[GW (G0W0@PBE)] InGaSSe (P3m1): calculated energy band gap = 1.5 eV
[PBE0@PBE] Ge3N4 (I-43d): calculated energy band gap = 4.0 eV
[HSE06] Sn2Mo2Se7Te (Pm): calculated energy band gap = 0.0 eV
[PBEsol] AgLaO2 (R-3m), on the lattice of KLaO2: calculated energy band gap = 1.0 eV
[LDA] SnC (P63mc): calculated energy band gap = 1.1 eV
[PBEsol] CuSbSe2 (P3m1): calculated energy band gap = 0.0 eV [measured: CuSbSe2 (Pnma): band gap = 1.04 eV (powder, diffuse reflectance)]
[HSE06@PBE] rh-In2O3, +3.6% biaxial strain in the (0001) plane: calculated energy band gap = 1.9 eV [measured: unstrained In2O3 (corundum (α), R-3c): optical gap = 3.7 eV]
[r2SCAN] AgAl (Fd-3m): calculated energy band gap = 0.0 eV